Within PBE+D3, ZrMo2 Laves phase is found to have a magnetic moment of 0.00 μB/atom.
Within SCAN, post-perovskite calcium iridate (remark: in its own antiferromagnetic order) is found to have a magnetic moment of 0.00 μB/atom. Experiment gives CaIrO3 (Cmcm) a saturation moment per atom of 0.008 μB (polycrystal, 5 K, SQUID magnetometry).
Within revTPSS, C14 YOs2 [P63/mmc] is found to have a magnetic moment of 0.00 μB/atom.
Within DFT (PBE), α′-NaV2O5 (remark: in its own antiferromagnetic order) is found to have a magnetic moment of 0.00 μB/atom.
Heusler Ni2HfAl [Fm-3m] was studied in optB86b-vdW, where its magnetic moment equals 0.00 μB/atom.
braunite (Mn7SiO12) was studied in r2SCAN+U, where its magnetic moment equals 1.45 μB/atom.
ZrIr [Pm-3m] was studied in r2SCAN meta-GGA, where its magnetic moment equals 0.00 μB/atom.
cubic YbB6 (ytterbium hexaboride) [Pm-3m] was studied in BLYP, where its magnetic moment equals 0.00 μB/atom.
UO2 [Fm-3m] was studied in BLYP, where its magnetic moment equals 0.67 μB/atom.
Within RPBE, GdNi [Cmcm] (remark: in its own antiferromagnetic order) is found to have a magnetic moment of 0.00 μB/atom. When GdNi (Cmcm) is measured, the saturation moment per atom is 3.7 μB (bulk magnetization).
monoclinic Sm2Mn3Sb4S12 [C2/m] was studied in r2SCAN0 (remark: in its own antiferromagnetic order; 4f moments left out), where its magnetic moment equals 0.00 μB/atom.
Within LAK, hexagonal PrNi5 [P6/mmm] (remark: 4f moments left out) is found to have a magnetic moment of 0.38 μB/atom.
Within vdW-DF2, B2 ZrCo [Pm-3m] (remark: in its own antiferromagnetic order) is found to have a magnetic moment of 0.00 μB/atom.
alpha-Fe2O3 [R-3c] was studied in MS2, where its magnetic moment equals 0.40 μB/atom. When it is measured, the saturation moment per atom is 0.002 μB (α (hematite), in a saturating field, along perpendicular to [111], weak ferromagnetic moment of canted antiferromagnet).
Within revPBE+D3, triclinic FeGe(OH)6 [P1] (remark: D3 may have made this false) is found to have a magnetic moment of 0.29 μB/atom.
rock-salt cobalt(II) oxide was studied in HSE06 hybrid DFT (remark: in its own antiferromagnetic order), where its magnetic moment equals 0.00 μB/atom.
Sr2Co2O5 [Ima2] was studied in DFT (PBE), where its magnetic moment equals 0.11 μB/atom.
Within r2SCAN meta-GGA, CdCl2-type cobalt chloride (remark: in its own antiferromagnetic order) is found to have a magnetic moment of 0.00 μB/atom.
Within revTPSS, monoclinic TaNi3 [P21/m] is found to have a magnetic moment of 0.00 μB/atom.
Ce3Pd3Bi4 [I-43d] was studied in LAK, where its magnetic moment equals 0.00 μB/atom.
monoclinic KEuPSe4 [P21/m] was studied in PBE0, where its magnetic moment equals 1.00 μB/atom.
Within HSE06+D3, NbMn2 Laves phase (remark: in its own antiferromagnetic order) is found to have a magnetic moment of 0.00 μB/atom.
Within MS2, monoclinic molybdenum dioxide is found to have a magnetic moment of 0.00 μB/atom.
Within HSE06+D3, olivine-type lithium nickel phosphate (remark: D3 may have made this false; in its own antiferromagnetic order) is found to have a magnetic moment of 0.00 μB/atom.